Calculated properties

RbCa4P2As (P4/mmm) | PET-OMat-S (machine-learned potential) (remark: without LO-TO splitting) | highest Γ-point phonon frequency 272 1/cm
PtHgF₆ (R3̄) | DFT (PBEsol) | ε(0) 6.9
Ba₂SeH₂ (P3̄m1) | DFT (PBEsol) | cell volume per atom 26.3 Å^3/atom
rock-salt LaN (Fm-3m) | r2SCAN meta-GGA | D_calc 6.823 g/cc | average distance from each atom to its closest neighbor 2.650 Å | unit-cell edge length a 5.300 Å | min. NN distance for La 2.650 Å [experiment: density = 6.73 g/cm³ (cubic, 298 K), a = 5.286 Å (rock salt)]
SrAu2As2 (I4/mmm) | r2SCAN meta-GGA | formation energy from the elements -0.52 eV per atom
TiMnIrSn (F4̄3m) | DFT-LDA | wavenumber of the lowest-lying optical phonon at the Brillouin zone centre (negative if imaginary) 197.5 1/cm
HfZrMoCu (F4̄3m) | r2SCAN meta-GGA | resistivity ρ at 300 K 18.9 micro-ohm cm
Mg₃SiO (Pm3̄m) | vdW-DF2 (remark: without LO-TO splitting) | highest Γ-point phonon frequency 415 1/cm
SnGeSi (C2/m), biaxially strained by -0.8% in the (100) plane | r2SCAN meta-GGA (remark: without LO-TO splitting) | highest Γ-point phonon frequency 437 1/cm
ordered Mg₀.₅Hg₀.₅Te (Pmn2₁) | BLYP (remark: doubtful: the gap is so narrow that the bands may be inverted) | electron effective mass 0.05 m0
FePbF₆ (R3̄) | HSE06 hybrid DFT (remark: doubtful) | calculated band gap 0.23 eV
TaPt₂ (Immm), +3.6% shear, axes [100] and [010] | TPSS | electronic DOS in a window of about ±0.2 eV centered on the Fermi energy 0.523 states/eV per atom | ⟨vF⟩ 6.063 10⁵ m/s
Zr2NiZn (P4/mmm) | HSE12s | bulk elastic modulus 124 GPa
RbMg₄Sb₃ (P4/mmm) | DFT (PBEsol) | formation energy from the elements -0.46 eV per atom
Ni₂GaZn (P6₃/mmc) | AM05 | electronic DOS in a window of about ±0.2 eV centered on the Fermi energy 0.539 states/eV per atom
NaMgSb (P4/nmm) | r2SCAN meta-GGA | cell volume per atom 27.4 Å^3/atom [experiment: volume = 27.57 Å³/atom (diffraction)]
Ca4Si2Se7S (Pm), +1.6% biaxial strain in the (100) plane | optB86b-vdW | calculated band gap 2.46 eV
Au₂SnSb (R3̄m), biaxially strained by -0.75% in the (112̄0) plane | r2SCAN meta-GGA (remark: without LO-TO splitting) | highest Γ-point phonon frequency 123 1/cm
Na2ThSb2 (P-3m1) | PBEsol+D4+SOC | formation energy from the elements -0.55 eV per atom
ScInAl2N4 (P-4m2) | DFT-LDA (remark: doubtful: it includes the strain energy of another functional's geometry) | formation energy from the elements -1.30 eV per atom
TaV₂S₅Se (P3m1) | DFT-LDA | net magnetic moment μ 0.03 μB/atom
Zn2Si (Fm-3m) | r2SCAN meta-GGA | unit-cell edge length a 5.838 Å | D_calc 5.303 g/cc | average distance from each atom to its closest neighbor 2.528 Å | Zn–neighbour distance averaged over the 4 closest atoms 2.528 Å
TiHf₂ (Cmmm) | PET-OMat-S (machine-learned potential) (remark: without LO-TO splitting) | highest Γ-point phonon frequency 174 1/cm
ordered Sc₀.₃₇₅In₀.₃₇₅Ga₀.₂₅N (P2/m), biaxially strained by -2.4% in the (010) plane | PET-OMat-S+D3(BJ) (machine-learned potential) | cell volume per atom 11.1 Å^3/atom